TaO2F (tantalum dioxyfluoride) (P4_2/mmc), +1.5% biaxial strain in the (001) plane | PET-OMat-S (machine-learned potential) | E_strained − E_unstrained 9.520 meV/atom | average of the two in-plane principal stresses (tension taken as positive) 6.385 GPa
Ce2TeS (P4/mmm), -1% biaxial strain in the (100) plane | GGA-PBEsol | calculated Eg 0.00 eV
3C-silver | AM05 | V/N 16.8 Å³/atom; vs experimental value: volume 16.87 Å³/atom (diffraction)
Ag3Cu3Sn2 (R3m) | LAK (remark: doubtful: it includes the strain energy of another functional's geometry) | E_f 0.16 eV atom⁻¹
HfTiN2 (P-6m2), -3% biaxial strain in the (11-20) plane | LDA | near-Fermi-level density of states (DOS, window half-width ≈ 0.2 eV) 0.225 states/eV per atom
tetrataenite (NiFe), -1% biaxial strain in the (001) plane | GGA-PBEsol | lattice constant a 2.448 Å | c 3.560 Å | crystallographic density Dx 8.914 g/cm³ | nearest-neighbor distance averaged over all atoms 2.448 Å | minimum first-shell distance around Fe 2.448 Å | maximum first-shell Fe–neighbour separation r_max 2.483 Å; vs experimental value: unstrained NiFe (tetrataenite, P4/mmm): density 8.275 g/cm³ (calculated from cell); unstrained NiFe (tetrataenite, tetraauricupride type, P4/mmm): a = 2.533, c = 3.582 Å (primitive tetragonal cell, Z=1)
Nb3RuN4 (P3m1), +0.75% biaxial strain in the (0001) plane | MACE-MPA-0 (machine-learned potential) (remark: doubtful: it relaxed to a cell whose proportions differ from the given one's by over 8%) | V/N 11.4 Å³/atom
LiMoSe2 (R-3m) | GGA-PBEsol (remark: doubtful: it relaxed to a cell whose proportions differ from the given one's by over 8%) | E_f -0.59 eV atom⁻¹
vacancy-ordered double perovskite potassium hexabromostannate (Fm-3m), on the lattice of K2SeBr6 | GGA-PBEsol (remark: doubtful) | directional harmonic mean hole mass ⟨1/mh*⟩⁻¹ 0.940 mₑ
CsRbTeI6 (F-43m), +1.5% uniaxial strain along [001] | GGA-PBEsol | E_strained − E_unstrained 0.319 meV/atom | uniaxial stress (+ tensile, − compressive) 0.173 GPa
W2MoSi6 (Fmmm), +1.5% uniaxial strain along [001] | revTPSS | calculated Eg 0.00 eV
LaLuGeI2, freestanding sheet, -1.2% biaxial strain in its plane | GGA-PBEsol (remark: doubtful) | CBM depth below vacuum 4.36 eV
WCrO6 (P4/mmm) | MACE-MPA-0 (machine-learned potential) | elastic stiffness c44 48.20 GPa | νH 0.237 | longitudinal acoustic velocity (polycrystalline average) 7.104 km/s | polycrystalline transverse sound velocity 4.169 km/s | ΘD (elastic) 573.9 K
Ag2PbPI (P3m1) | LDA | directional harmonic mean hole mass ⟨1/mh*⟩⁻¹ 0.286 mₑ
Mg2PdAl (F-43m) | PET-MAD-S 1.6 (machine-learned potential) | V/N 16.5 Å³/atom
AlRhCu2 (P2/m), on the lattice of AlAgCu2 | GGA-PBE | near-Fermi-level density of states (DOS, window half-width ≈ 0.2 eV) 0.493 states/eV per atom | average electron speed at the Fermi level 4.557 10⁵ m/s